Computed values

vdW-DF-cx predicts that InRh7 (#225) has an average DOS within approximately ±0.2 eV of the Fermi level of 1.076 states/eV per atom.
TM gives alpha-Sn (Fd-3m) an average DOS within approximately ±0.2 eV of the Fermi level of 0.037 states/eV per atom.
MGGAC predicts that ZrAl3-type InPd3 (under uniaxial strain of +2% in the [001] direction) has an average DOS within approximately ±0.2 eV of the Fermi level of 0.298 states/eV per atom.
HISS+SOC gives CuLiPt2 (#47) an average DOS within approximately ±0.2 eV of the Fermi level of 0.347 states/eV per atom and an average Fermi velocity of 7.534 10⁵ m/s.
r2SCAN+SOC gives CuY4Zr (#123) (in the unit cell of Sc4ZrCu) an average DOS within approximately ±0.2 eV of the Fermi level of 1.013 states/eV per atom.
PBEsol+SOC gives Fe3MgSn2 (#191) an average DOS within approximately ±0.2 eV of the Fermi level of 0.700 states/eV per atom, a maximum site-projected spin moment of 1.866 μB and a maximum absolute m_orb over all atomic sites of 0.074 μB.
DFT (PBEsol) gives Nb2NiV3 (#166) an average DOS within approximately ±0.2 eV of the Fermi level of 1.191 states/eV per atom, a Hill-averaged shear modulus G_H of 77.16 GPa, a polycrystalline Young's modulus (Hill) of 205.8 GPa, a stiffness matrix element C11 of 299.8 GPa, a stiffness matrix element C12 of 154.8 GPa and a stiffness matrix element C13 of 146.3 GPa.
DFT (r2SCAN) gives AlEuSr2 (#99) an average DOS within approximately ±0.2 eV of the Fermi level of 0.891 states/eV per atom, an average Fermi velocity of 2.018 10⁵ m/s, a spin polarization near the Fermi level of 41.47 % and a maximum site-projected spin moment of 6.598 μB.
r2SCAN+D3(BJ)-ATM predicts that HfSe2Te2Zr (#8) has an average DOS within approximately ±0.2 eV of the Fermi level of 0.096 states/eV per atom.
optPBE-vdW gives BaPt2Al2 (I4/mmm) (on the lattice of BaPt2Zn2) an average DOS within approximately ±0.2 eV of the Fermi level of 0.528 states/eV per atom.
DFT (LDA) predicts that γ′-AlNi3 (#221) (+3.6% (110) biaxial strain) has an average DOS within approximately ±0.2 eV of the Fermi level of 1.107 states/eV per atom, an average Fermi velocity of 2.146 10⁵ m/s, a strain-induced change in total energy of 34.92 meV atom⁻¹ and an average in-plane normal stress (+ tensile, − compressive) of 13.98 GPa.
hybrid DFT (HSE06) gives Pd2Ti (#139) (under uniaxial strain of -1% in the [001] direction) an average DOS within approximately ±0.2 eV of the Fermi level of 0.469 states/eV per atom, an average Fermi velocity of 3.894 10⁵ m/s, a strain-induced change in total energy of 0.635 meV atom⁻¹ and a stress along the uniaxial loading direction (positive for tension) of -1.301 GPa.
DFT (PBEsol) gives Y2InN (P63/mmc) an average DOS within approximately ±0.2 eV of the Fermi level of 0.604 states/eV per atom, a Hill-averaged shear modulus G_H of 53.14 GPa, a polycrystalline Young's modulus (Hill) of 133.2 GPa, a stiffness matrix element C11 of 162.9 GPa, a stiffness matrix element C12 of 55.88 GPa and a stiffness matrix element C13 of 50.74 GPa.
DFT (PBEsol) predicts that Mo2PtW (#123) has an average DOS within approximately ±0.2 eV of the Fermi level of 0.807 states/eV per atom, an average Fermi velocity of 6.041 10⁵ m/s, a Hill-averaged shear modulus G_H of 130.2 GPa, a polycrystalline Young's modulus (Hill) of 341.4 GPa, a stiffness matrix element C11 of 404.0 GPa and a stiffness matrix element C12 of 250.8 GPa.
DFT (r2SCAN) gives CSnZr2 (#166) an average DOS within approximately ±0.2 eV of the Fermi level of 0.474 states/eV per atom, an average Fermi velocity of 5.345 10⁵ m/s, a direction-averaged ω_p of 4.997 eV, an in-plane Drude plasma frequency of 5.670 eV, an unscreened plasma frequency along c of 3.257 eV and a bulk resistivity × MFP, directional mean of 12.63 10⁻¹⁶ Ω m².
HISS+SOC predicts that Al3CuPtRu (#38) has an average DOS within approximately ±0.2 eV of the Fermi level of 0.377 states/eV per atom.
HSEsol gives CrIr5 (Cmmm) an average DOS within approximately ±0.2 eV of the Fermi level of 0.556 states/eV per atom, a spin polarization near the Fermi level of 26.34 % and a maximum site-projected spin moment of 2.824 μB.
DFT (PBEsol) gives C4NbVW2 (#35) an average DOS within approximately ±0.2 eV of the Fermi level of 0.684 states/eV per atom, a Hill-averaged shear modulus G_H of 194.5 GPa, a polycrystalline Young's modulus (Hill) of 490.3 GPa, a Hill-averaged Poisson ratio of 0.261, a polycrystalline longitudinal elastic wave velocity v_l of 7.287 km s⁻¹ and a transverse sound velocity v_t of the polycrystalline aggregate of 4.146 km s⁻¹.
hybrid DFT (HSE06) predicts that YZn (#63) (in the unit cell of YAl) (remark: doubtful: it relaxed to a cell whose proportions differ from the given one's by over 8%) has an average DOS within approximately ±0.2 eV of the Fermi level of 0.890 states/eV per atom and an average Fermi velocity of 3.452 10⁵ m/s.
MVS gives Mn3Pt (#221) an average DOS within approximately ±0.2 eV of the Fermi level of 0.798 states/eV per atom, an average Fermi velocity of 3.596 10⁵ m/s, a spin polarization near the Fermi level of -20.84 % and a maximum site-projected spin moment of 3.402 μB. Measurements on it find an ordered moment of 3 μB (for Mn, give or take 0.3, at 77 K, by neutron diffraction, on a powder).
DFT (r2SCAN) predicts that Ge2SiSn5 (#35) has an average DOS within approximately ±0.2 eV of the Fermi level of 0.073 states/eV per atom.
LDA (VWN) gives CaAg2In (Fm-3m) an average DOS within approximately ±0.2 eV of the Fermi level of 0.436 states/eV per atom.
optB88-vdW predicts that AuCuSi2Sr (#119) (under uniaxial strain of -1.6% in the [001] direction) has an average DOS within approximately ±0.2 eV of the Fermi level of 0.323 states/eV per atom, a strain-induced change in total energy of 1.723 meV atom⁻¹ and a stress along the uniaxial loading direction (positive for tension) of -1.800 GPa.
DFT (r2SCAN) gives As4MoTaW2 (#38) (in the unit cell of TaW2MoP4) an average DOS within approximately ±0.2 eV of the Fermi level of 0.353 states/eV per atom.